First-principles data

Sn4P3S in Pm-3m by DFT-PBEsol => V/N 21.4 A^3/atom
Tl$_{2}$Cu$_{2}$ZrS$_{4}$ in No. 12 by DFT-r2SCAN => V/N 21.2 A^3/atom
CdGa$_{2}$SiAs$_{4}$ in No. 121 by DFT-HSE06 => theoretical smallest direct band-gap energy E$_{g}$,dir 1.14 eV, mass density 5.12 g/cm3, E$_{compound}$ − E$_{competing}$ phases 10 meV atom⁻¹
CaCuN in No. 123 by DFT-PBEsol => e-ph-limited resistivity at room temperature, minimised over current direction 27.22 μΩ·cm, ρ$_{max}$/ρ$_{min}$ over crystal directions 5.69, ρ$_{ph}$(77 K) from Ziman's resistivity formula 7.42 μΩ·cm, temperature coefficient of resistivity (TCR) due to electron-phonon scattering at room temperature 0.40 % per K, Drude relaxation time at room temperature 14.4 fs, PBEsol plasma energy 2.37 eV
TiTaO$_{4}$ in No. 65 by r2SCAN+rVV10, for the best-conducting or the mean polarisation => energy of the first plasmon for the polarisation of highest conductivity or averaged over polarisations 1.55 eV
SrPtSb-type BaPtAs by r2SCAN+rVV10 => heat of formation -1.12 eV per atom
Rb4LiBiSe in R3m by DFT-HSE06 => heat of formation -0.71 eV per atom
Lu$_{2}$CBr$_{2}$ in No. 164 by derived from a calculation of effective masses (r2SCAN on HSE06+D3's structure, without spin-orbit coupling) => electron DOS effective mass m*$_{de}$ (limited, r2SCAN) 1.44 m_0
TlPb$_{2}$Te$_{2}$Br in No. 139 by r2SCAN+rVV10 (remark: without LO-TO splitting) => highest Γ-point phonon frequency 107 cm-1
CsMg$_{2}$BiH$_{2}$ in No. 164 by r2SCAN+rVV10 => mass density 3.96 g/cm3, E$_{compound}$ − E$_{competing}$ phases 119 meV atom⁻¹, energy of cohesion 2.28 eV per atom
chalcopyrite-type LiPN$_{2}$ by r2SCAN+rVV10 => V/N 9.2 A^3/atom [expt.: volume = 9.31 Å³/atom (diffraction)]
SrTiGeO$_{5}$ in No. 14 by DFT-r2SCAN => net magnetic moment μ 0.00 μB per atom